Simulation summary

Compound, Space group, Case, Theory, Remark, Volume per atom [Å³/atom], observed
urea phase IV (CH4N2O), -, under 2 GPa pressure, DFT-LDA, -, 7, -
Au3MgNi3Sc5, "Imm2, #44", -, DFT (PBEsol), -, 17, -
Pb4S2Se3Zn, "R-3m, #166", -, HSE12s+SOC, -, 26, -
NbWRuCu5, Pmm2, -, SG4, -, 13, -
HfZrNi4, P-3m1, -, HSE06 hybrid DFT, -, 14, -
CaCoGe2Pd, "I-4m2, #119", -, PET-OMat-S (machine-learned potential), -, 18, -
AlCu2Nb, "Fm-3m, #225", -, DFT (PBEsol), -, 14, -
Cs2PtF6, Fm-3m, -, PET-OMat-S (machine-learned potential), -, 22, -
Mo2TaTi4W2, "C2/m, #12", -, EAM (force field), -, 17, -
CB4Cl6O, R3m, -, HSE06+D3, -, 23, "volume 22.69 Å³/atom (292 K, diffraction)"
MgBiF6, C2/m, -, r2SCAN+D3(BJ), -, 13, -
C4Mo2NbSi, "P3m1, #156", "P3m1 ordered phase, 20% dissimilar pairs", PET-OMat-S (machine-learned potential), -, 13, -
Ni4SbSn3, "Cm, #8", -, SG4, -, 17, -
Al2CuFe2RhTi2, "P-4m2, #115", -, PET-OMat-S (machine-learned potential), -, 13, -
O6Ru2Sr, "P-31m, #162", -0.75% biaxial strain parallel to (11-20), PET-OMAD-S+D3(BJ) (machine-learned potential), -, 13, -
In2Ni3Sn3, "R-3m, #166", -, WC, -, 19, -
Y3CuSe6, P-1, -, DFT (PBEsol), -, 24, -
CdS4Zn3, "I-42m, #121", -, DFT (PBEsol), -, 20, -
MnMo3V4, "Im-3m, #229", -, DFT (PBEsol), -, 13, -
FrK2NbO4, "I-42m, #121", -, DFT (PBEsol), -, 22, -
C4GeSi3, "Amm2, #38", -, DFT (PBEsol), -, 11, -
PuSi, F-43m, -, DFT-LDA, not the ground state, 30, PuSi (Pnma): volume 21.85 Å³/atom (diffraction)
Al2Ga2PSb3, "C2, #5", -, MACE-MPA-0 (machine-learned potential), -, 27, -
AgAl2S4, "P-42m, #111", +1% biaxial strain parallel to (001), N12, -, 22, -